- Li$_2$PbGeS$_4$ in I$\bar{4}$2m, no. 121: rVV10 lattice parameter a 6.546 Å, cell parameter along the c axis 7.990 Å; vs expt.: a = 6.522, c = 7.76 Å
- Mg2Pb in Fm-3m: DFT (LDA) lattice parameter a 6.748 Å; vs expt.: a = 6.85 Å (antifluorite)
- TiCoSn in F$\bar{4}$3m, no. 216: vdW-DF2 lattice parameter a 6.087 Å; vs expt.: a = 5.997 Å (C1_b half-Heusler, 298 K)
- CaCl2-type calcium bromide: DFT (LDA) lattice parameter a 6.344 Å, lattice constant b 6.753 Å, cell parameter along the c axis 4.207 Å; vs expt.: a = 6.584, b = 6.871, c = 4.342 Å (diffraction, on the paper's own axes)
- In$_2$BP$_3$O$_{12}$ in P6$_3$/m, no. 176: vdW-DF-cx lattice parameter a 8.182 Å, cell parameter along the c axis 7.814 Å; vs expt.: a = 8.17, c = 7.737 Å (293 K, diffraction)
- strontium nitrate in Pa$\bar{3}$, no. 205: DFT-PBE lattice parameter a 7.924 Å; vs expt.: a = 7.83 Å (G2_1 type, cubic)
- monoclinic arsenic telluride: vdW-DF3-opt2 lattice parameter a 14.299 Å, lattice constant b 4.071 Å, cell parameter along the c axis 9.851 Å, ∠(a, c) 96.30 degrees; vs expt.: a = 14.342, b = 4.016, c = 9.89 Å (300 K, powder X-ray diffraction, on the paper's own axes)
- tetragonal titanium beryllide: optB88-vdW lattice parameter a 7.309 Å, cell parameter along the c axis 4.132 Å; vs expt.: a = 7.36, c = 4.195 Å (ThMn12 type)
- brown phase BaNd$_2$CuO$_5$: r2SCAN+D3 lattice parameter a 6.696 Å, cell parameter along the c axis 5.805 Å; vs expt.: a = 6.703, c = 5.819 Å
- zinc germanate in R$\bar{3}$, no. 148: revPBE+D3 lattice parameter a 14.370 Å, cell parameter along the c axis 9.617 Å; vs expt.: a = 14.19, c = 9.46 Å (R-3)
- rock-salt europium monoxide: vdW-DF3-opt2 lattice parameter a 5.006 Å; vs expt.: a = 5.144 Å (298.15 K)
- Ba$_6$Al$_4$(B$_6$O$_{13}$)(B$_6$O$_{14}$)(BO$_3$)$_2$ in P$\bar{1}$, no. 2: hybrid DFT (HSE06) lattice parameter a 7.039 Å, lattice constant b 13.978 Å, cell parameter along the c axis 14.745 Å, lattice angle α 86.86 degrees, ∠(a, c) 88.96 degrees, interaxial angle gamma 83.88 degrees
- Mn$_4$Nb$_2$O$_9$ in P$\bar{3}$c1, no. 165: DFT (LDA) lattice parameter a 5.117 Å, cell parameter along the c axis 14.129 Å; vs expt.: a = 5.335, c = 14.32 Å (Nb2Mn4O9 type)
- Cr2GaC in P63/mmc: r2SCAN+rVV10 lattice parameter a 2.954 Å, cell parameter along the c axis 12.431 Å; vs expt.: a = 2.88, c = 12.61 Å (MAX phase)
- brannerite-type MgV2O6 in C2/m: DFT (r2SCAN) lattice parameter a 9.324 Å, lattice constant b 3.437 Å, cell parameter along the c axis 6.777 Å, ∠(a, c) 111.66 degrees; vs expt.: a = 9.279, b = 3.502, c = 6.731 Å (powder, X-ray diffraction, on the paper's own axes)
- Ba$_2$YInTe$_5$ in Cmc2$_1$, no. 36: HSE06+D3 lattice parameter a 4.477 Å, lattice constant b 19.737 Å, cell parameter along the c axis 13.927 Å; vs expt.: a = 4.514, b = 20.087, c = 14.093 Å (153 K, X-ray diffraction, on the paper's own axes)
- Na2ZnGe2Se6 in I4/mcm: BEEF-vdW lattice parameter a 7.980 Å, cell parameter along the c axis 19.194 Å; vs expt.: a = 7.757, c = 18.734 Å (293 K, diffraction)
- C-type dysprosium oxide: r2SCAN+rVV10 lattice parameter a 10.567 Å; vs expt.: a = 10.65 Å (D5_3 (bixbyite type), diffraction)
- D024 TiPd$_3$ in P6$_3$/mmc, no. 194: hybrid DFT (HSE06) lattice parameter a 5.496 Å, cell parameter along the c axis 8.971 Å; vs expt.: a = 5.48, c = 8.96 Å (D0_24)
- tetradymite-type Sb$_2$Te$_2$Se in R$\bar{3}$m, no. 166: MS2 lattice parameter a 4.194 Å, cell parameter along the c axis 30.045 Å; vs expt.: a = 4.178, c = 29.896 Å (rhombohedral tetradymite, 300 K, hexagonal setting, powder XRD)
- Rb$_5$Li$_6$B$_{11}$O$_{22}$ in C2, no. 5: revPBE+D3 lattice parameter a 11.715 Å, lattice constant b 7.120 Å, cell parameter along the c axis 13.868 Å, ∠(a, c) 107.00 degrees
- C15 ZrCo$_2$ in Fd$\bar{3}$m, no. 227: r2SCAN+rVV10 lattice parameter a 6.922 Å; vs expt.: a = 6.94 Å (MgCu2 type)
- inverse spinel cobalt ferrite in Imma, no. 74: LAK lattice parameter a 5.963 Å, lattice constant b 5.935 Å, cell parameter along the c axis 8.474 Å
- α-Cd3P2 in P42/nmc: BLYP lattice parameter a 9.074 Å, cell parameter along the c axis 12.841 Å; vs expt.: a = 8.76, c = 12.3 Å (Zn3P2 type)
- antifluorite Na2S in Fm-3m: DFT-PBE lattice parameter a 6.571 Å; vs expt.: a = 6.537 Å
- Ga2SnGeS6 in Fdd2: SCAN lattice parameter a 7.219 Å, lattice constant b 45.584 Å, cell parameter along the c axis 11.797 Å; vs expt.: a = 7.229, b = 45.366, c = 11.607 Å (298 K, diffraction, on the paper's own axes)
- 1T-titanium diselenide: revPBE+D3 lattice parameter a 3.453 Å, cell parameter along the c axis 5.727 Å; vs expt.: a = 3.54, c = 5.99 Å (CdI2 type (C6))
- BeTe in F-43m: PBE0 lattice parameter a 5.634 Å; vs expt.: a = 5.626 Å (sphalerite, 298 K)
- TiRh in P4/mmm: HSEsol lattice parameter a 2.904 Å, cell parameter along the c axis 3.379 Å; vs expt.: a = 2.951, c = 3.354 Å (diffraction)
- calcium carbide in I4/mmm, no. 139: PBE0 lattice parameter a 3.878 Å, cell parameter along the c axis 6.384 Å; vs expt.: a = 3.88 Å
- Pd2In3 in P-3m1: r2SCAN+D4 lattice parameter a 4.546 Å, cell parameter along the c axis 5.522 Å; vs expt.: a = 4.53, c = 5.5 Å (D5_13 type)
- Re$_3$B in Cmcm, no. 63: optB88-vdW lattice parameter a 2.907 Å, lattice constant b 9.425 Å, cell parameter along the c axis 7.349 Å; vs expt.: a = 2.89, b = 9.313, c = 7.258 Å (diffraction, on the paper's own axes)